Calculated properties

Compound & Symmetry & System & Theory & Remark & Cell volume per atom [Å³/atom] & experiment \\
\hline
perovskite RbMnF3 & - & - & LDA & - & 14.2 & - \\
CoPt2NiSi4 & #6 & -3% biaxial strain in the (010) plane & rev-vdW-DF2 & - & 13.3 & - \\
Ti3Mo3C5 & #8 & - & PBE & - & 11.1 & - \\
InAl3O6 & Cm & +1.6% biaxial strain in the (010) plane & MACE-MPA-0 (machine-learned potential) & - & 11.1 & - \\
α-GeTe & - & +2% biaxial strain in the (0001) plane & PET-OMat-S (machine-learned potential) & - & 28.8 & unstrained GeTe (Fm-3m): volume = 27.27 Å³/atom (diffraction) \\
InGaO3 & #140 & at 3 GPa & PBEsol & - & 10.6 & InGaO3 (P63/mmc) at ambient pressure: volume = 11.42 Å³/atom (diffraction) \\
Nb3V2N5 & #12 & - & PET-OMat-S (machine-learned potential) & not the ground state & 10.2 & - \\
Li3Cu3PAs & #156 & - & PBEsol & - & 13.3 & - \\
Mg2NbO4 & #74 & - & PBE & - & 11.5 & - \\
Na3Cu5O4 & #8 & -2.4% biaxial strain in the (001) plane & PET-OMat-S+D3(BJ) (machine-learned potential) & - & 13.3 & - \\
tetragonal rutile SnO2 & - & +2% biaxial strain in the (110) plane & LDA & - & 12.1 & unstrained SnO2 (P42/mnm): volume = 11.97 Å³/atom (diffraction) \\
CoFe & P-6m2 & - & PET-OMat-S (machine-learned potential) & - & 10.0 & CoFe (Pm-3m): volume = 11.66 Å³/atom (diffraction) \\